Calculated properties

Crystal & Symmetry & expt. & Functional & Cell volume per atom [Å³ per atom] \\
\hline
strontium metaniobate & P4/mmm & SrNb2O6 (P21/c): volume = 13.18 Å³/atom (diffraction) & GGA-PBEsol & 14 \\